HSE06 gives SrPdCuGe2 (I-4m2) (at 16 GPa) (remark: without LO-TO splitting) a maximum zone-center phonon frequency (no LO-TO splitting) of 270 1/cm.
HSE06 predicts that fluorite-type LaH2 (Fm-3m) (+3% biaxial strain in the (110) plane, other dimensions held) has a computed bandgap energy of 0.00 eV. When unstrained LaH2 (Fm-3m) is measured, the band gap is 0 eV (a metal, no gap).
HSE06+D3 predicts that C2HgN2S2 (No. 14) (on the lattice of C2HgN2Se2) has a computed bandgap energy of 3.87 eV.
r2SCAN predicts that GaAl5Sb6 (P3m1) has a softest optical mode frequency at q = 0 (negative if unstable) of 33.20 1/cm, an average lattice thermal conductivity at 300 K of 41.60 W m-1 K-1, a lattice contribution to the thermal conductivity normal to the c axis at 300 K of 46.43 W m-1 K-1 and a mean κ_lat of the monoisotopic crystal at T = 300 K of 42.80 W m-1 K-1.
PBEsol on HSE06 bands with spin–orbit coupling gives RbInS2 (No. 140) an orientation-averaged electron mobility at 300 K of 102.2 cm²/Vs, an in-plane (basal) electron mobility at 300 K of 86.37 cm²/Vs and a c-axis electron mobility at 300 K of 133.8 cm²/Vs.
MS1 gives TiAu2 (No. 139) a mean atomic volume of 16.5 Å³ per atom. Measurements on it find a volume of 16.74 Å³/atom (diffraction).
PBEsol predicts that InBiO2 (No. 12) has a formation energy from the elements of -1.26 eV/atom.
vdW-DF-cx predicts that Heusler Co2MnGa (No. 225) (-2% biaxial strain in the (111) plane) has a computed bandgap energy of 0.00 eV. When unstrained Co2MnGa (Fm-3m) is measured, the band gap is 0 eV (a metal, no gap).
rVV10 predicts that In2AlAs2N (No. 44) has a near-Fermi-level density of states (DOS, window half-width ≈ 0.2 eV) of 0.126 states/eV per atom.
PBEsol gives Sr2Li2AsPO8 (No. 38) a formation energy from the elements of -2.40 eV/atom.
PBEsol predicts that Sc4Zr2Pd5Pt (No. 12) has a formation energy from the elements of -0.85 eV/atom.
PET-MAD-S 1.6 (machine-learned potential) gives NaBrCl2 (No. 166) (remark: doubtful: it relaxed to a cell whose proportions differ from the given one's by over 8%; without LO-TO splitting) a maximum zone-center phonon frequency (no LO-TO splitting) of 276 1/cm.
PBEsol predicts that BaSrMgMoO6 (F-43m) (at 15 GPa) (remark: without LO-TO splitting) has a maximum zone-center phonon frequency (no LO-TO splitting) of 884 1/cm.
MACE-MPA-0 (machine-learned potential) gives HfZr2C (C2/c) a mean atomic volume of 18.6 Å³ per atom.
r2SCAN+D3(BJ) gives TiTaSe (P4/nmm) a near-Fermi-level density of states (DOS, window half-width ≈ 0.4 eV) of 0.549 states/eV per atom.
HSE06 predicts that Cs2H4AsP (No. 44) has a computed bandgap energy of 2.47 eV.